* tetragonal scheelite BiVO4: AM05+U calculated energy band gap 2.17 eV
* BeZn4SSe4 (R3m, #160): HSE06 hybrid DFT calculated energy band gap 2.72 eV
* HfO2 (Pca21): HSE06 hybrid DFT calculated energy band gap 6.08 eV; vs experimental value: HfO2 (monoclinic, P21/c): band gap 6.0 eV (approximate)
* Mg3Sc3Au2 (P-62m, #189): HSE06 hybrid DFT calculated energy band gap 0.00 eV
* rhombohedral BaTiO3 (R3m), at 16 GPa: HSE06 hybrid DFT calculated energy band gap 3.44 eV; vs experimental value: BaTiO3 (P4mm): band gap 3.2 eV (undoped)
* LaRh2Zn3 (P6/mmm, #191): PBEsol+SOC calculated energy band gap 0.00 eV
* SnPbGe4 (Imm2, #44), +2.25% shear strain between [010] and [100]: HSE06 hybrid DFT calculated energy band gap 0.00 eV
* Ag3InSnBi (R3, #146): HSE06 hybrid DFT calculated energy band gap 0.00 eV
* MgBi2O6 (P42/mnm, #136), -1% biaxial strain in the (001) plane: DFT-LDA (remark: doubtful: the k-points may have missed a band edge, or a crossing of bands) calculated energy band gap 0.18 eV; vs experimental value: unstrained MgBi2O6 (P42/mnm): band gap 1.8 eV (powder, optical band gap)
* CdMg5S5Se (P3m1, #156): HSE06 hybrid DFT calculated energy band gap 3.28 eV
* VO (P4/nmm, #129): HSE06 hybrid DFT calculated energy band gap 0.00 eV
* ordered In0.5Ga0.5P0.25Sb0.75 (Cm, #8), at 3 GPa: DFT (PBEsol) calculated energy band gap 0.20 eV